compound, space group, case, theory, remark, result, observed
GaAl5Sb6, Pm, -, PET-OMAD-S (machine-learned potential), -, volume 29.0 Å^3/atom, -
W5MoN6, Pmm2, -, LAK, -, electronic density of states near the Fermi level (within about 0.4 eV) 0.467 states/eV per atom, -
Sn3Ge5Se7Te, Pm, -, rev-vdW-DF2, -, calculated band-gap energy 0.54 eV, -
NbN, P6_3mc, at 9 GPa, PBEsol, -, volume 12.3 Å^3/atom, NbN (Fm-3m) at ambient pressure: volume 10.47 Å³/atom (diffraction)
Hf2W2C3, R-3m, "+1.5% uniaxial strain along [0001], other dimensions held", PBEsol, -, electronic density of states near the Fermi level (within about 0.2 eV) 0.473 states/eV per atom, -
MnGa2S4, I-4, -, PBEsol+U, -, magnetic moment 0.71 μB per atom, -
EuGd2Ta2O9, I4/mmm, -, PBE+U, -, magnetic moment 1.50 μB per atom, -
PbO, P4/nmm, -, LDA, -, calculated band-gap energy 1.26 eV, "band gap 1.9 eV (litharge (α, tetragonal))"
In4PO4I, C2/m, +3% uniaxial strain along [100], r2SCAN, -, lattice parameter along the a axis 13.33 Å; unit-cell parameter b 3.677 Å; unit-cell edge length c 8.264 Å; crystal density 5.915 g/cm3; average nearest-neighbor distance 2.271 Å; minimum first-shell coordination distance d_min of P 2.668 Å, -
δ2-MoN, -, -, MACE-MPA-0 (machine-learned potential), without LO-TO splitting, highest optical phonon frequency at Γ 653 cm-1, -
CdZnTe2, Cm, +1.5% biaxial strain in the (001) plane, r2SCAN, -, volume 32.3 Å^3/atom, -
hcp Li, P6_3/mmc, +3.6% biaxial strain in the (11-20) plane, PBE+D3, without LO-TO splitting, highest optical phonon frequency at Γ 312 cm-1, -
Mg2CdZn5Se8, R3m, -, PBEsol, -, electron effective mass m* 0.11 m_e, -
MgZnSeTe, R3m, -, vdW-DF-cx, without LO-TO splitting, highest optical phonon frequency at Γ 279 cm-1, -
LuNi4As2, P4_2/mnm, -, PBE, -, magnetic moment 0.00 μB per atom, -
zinc blende CdS, -, +1.5% uniaxial strain along [111], Stillinger-Weber (force field), -, E_strained − E_unstrained 1.922 meV/atom; σ_uniaxial (tensile > 0) 1.651 GPa, -
HfZrGeSiO8, P-1, -, r2SCAN, -, volume 10.6 Å^3/atom, -
Hf4Sn2SiGeO16, Pmmm, -, PBE, -, m_h* (harmonic average over directions) 1.750 m_e, -
L12 InPt3, Pm-3m, -, r2SCAN+rVV10, -, stiffness matrix element C44 94.45 GPa; polycrystalline Poisson's ratio ν (Hill average) 0.353; longitudinal wave velocity of the polycrystalline aggregate 4.268 km s⁻¹; shear sound speed (polycrystalline) 2.034 km s⁻¹; θ_D^el 269.9 K, "Debye temperature 272 K (Cu3Au type, calorimetric, extrapolated to 0 K)"
GaAl2PAs2, I-4m2, +1% biaxial strain in the (001) plane, PBE, -, calculated band-gap energy 1.23 eV, -
GaIn2PAs2, I-4m2, -, PBE+D4, -, volume 25.8 Å^3/atom, -
Ge5STe4, Cm, +2.4% biaxial strain in the (001) plane, r2SCAN, -, electron effective mass m* 0.25 m_e, -
IrCoSi2, Pmn2_1, -, SevenNet-0 (machine-learned potential), -, G_VRH 51.45 GPa; modulus of elasticity (Hill average) 140.4 GPa; polycrystalline Poisson's ratio ν (Hill average) 0.364; longitudinal wave velocity of the polycrystalline aggregate 4.980 km s⁻¹; shear sound speed (polycrystalline) 2.301 km s⁻¹; θ_D^el 327.1 K, -
Hg6Sn2Se7Te, Pm, -, PBEsol, -, volume 24.1 Å^3/atom, -
BaPr2MnS5, I4/mcm, -, PBE, -, E_form -2.05 eV atom⁻¹, -
Hf3TiSi4, Cmmm, -, PBEsol, -, crystal density 8.034 g/cm3; average nearest-neighbor distance 2.592 Å; lattice parameter along the a axis 7.371 Å; unit-cell parameter b 10.48 Å; unit-cell edge length c 3.724 Å; average distance from the Si site to its 6 nearest neighbors 2.620 Å, -
SrSi2, P4_132, "-4.5% biaxial strain in the (111) plane, other dimensions held", PET-OMat-S (machine-learned potential), without LO-TO splitting, highest optical phonon frequency at Γ 468 cm-1, -
WMoO6, P2_1, +1.12% shear strain between [100] and [010], optB88-vdW, -, calculated band-gap energy 1.30 eV, -
NiCo3Si8, Cmmm, -0.8% biaxial strain in the (010) plane, CHGNet 0.3.0 (machine-learned potential), -, E_strained − E_unstrained 0.523 meV/atom; mean in-plane stress σ_∥ (positive = tensile) -0.722 GPa, -
beta-Mn2V2O7, C2/m, -, SCAN, -, magnetic moment 0.91 μB per atom, -
Mg2C2O3Se3, C2, -, PBE0@PBE, -, calculated minimum direct band gap 4.269 eV, -
Li2VSe2, P-4m2, spins alternating (001) planes, PBEsol, -, volume 20.5 Å^3/atom, -